We ran r2SCAN on Cd2O8Sn3 [C2/m, monoclinic] (external pressure of 6 GPa) and found that its lattice constant a is 10.81 Å, its lattice constant b is 6.254 Å, its lattice constant c is 5.298 Å, its density is 6.989 g/cm³, its mean distance to the nearest neighbour is 2.066 Å and its shortest distance from Cd to its first shell of neighbours is 2.194 Å.
When GaInSeY2 [Cm, monoclinic] is calculated with LDA, the density of states within about 0.4 eV of the Fermi level is 0.246 states/eV per atom.
When Cl7RbSc2 [Cmmm, orthorhombic] ((001) plane strained biaxially by -1.5%) is calculated with DD-PBE0, the computed band gap is 4.97 eV.
We ran HSE06 on MoO3 [Pbcm, orthorhombic] (remark: doubtful: two programs disagree under PBEsol) and found that its formation energy is -1.88 eV per atom. When MoO3 (Pnma) is measured, the formation enthalpy is -755 kJ/mol, or -1.956 eV/atom (298 K).
We ran PET-OMAD-S+D3(BJ) (machine-learned potential) on hexagonal LiO (-1% uniaxial strain parallel to [11-20]) and found that its volume is 7.6 Å³ per atom. As measured, unstrained LiO (P63/mmc) has a volume of 8.47 Å³/atom (diffraction).
We ran HSE06 on CoPdSn2 [P-3m1, trigonal] and found that its lowest optical phonon at the zone centre (negative if imaginary) is 139.4 cm⁻¹.
When Mo3Nb2Ta4W3 [I4/mmm, tetragonal] is calculated with HSE06, the computed band gap is 0.00 eV.
We ran PET-MAD-S 1.6 (machine-learned potential) on InN2Y [Pmn2_1, orthorhombic] (remark: without LO-TO splitting) and found that its highest zone-center phonon frequency is 568 cm⁻¹.
When Fr2Tl2I3Br [Pm] is calculated with HSE06, the mean electron effective mass is 0.43 electron masses.
When AlCu2Ta [Fm-3m, cubic] is calculated with r2SCAN, the density is 10.03 g/cm³, the mean distance to the nearest neighbour is 2.621 Å, the lattice constant a is 6.054 Å and the mean distance from the Ta site to its 8 nearest neighbours is 2.621 Å.
We ran PET-OMat-S (machine-learned potential) on CoW [P4/mmm, tetragonal] and found that its formation energy is 0.05 eV per atom.
When Ge2Hf [Cmcm, orthorhombic] (+2% uniaxial strain parallel to [001]) is calculated with rev-vdW-DF2, the lowest optical phonon at the zone centre (negative if imaginary) is 61.23 cm⁻¹.
When Al3InP2Sb2 [Cm, monoclinic] is calculated with LDA (remark: doubtful: it includes the strain energy of another functional's geometry), the formation energy is -0.28 eV per atom.
We ran r2SCAN on YNi3Cu2 [P6/mmm] and found that its lowest optical phonon at the zone centre (negative if imaginary) is 62.66 cm⁻¹.
When AsGa3PSb [P3m1, trigonal] is calculated with HISS, the computed band gap is 0.63 eV.
We ran r2SCAN+D3(BJ) on In4Bi3SbS4 [P1] and found that its highest zone-centre vibration of the computed cell is 283.0 cm⁻¹ and its energy of mixing from InSbS and InBiS in the C2/m structure is -0.334 meV/atom.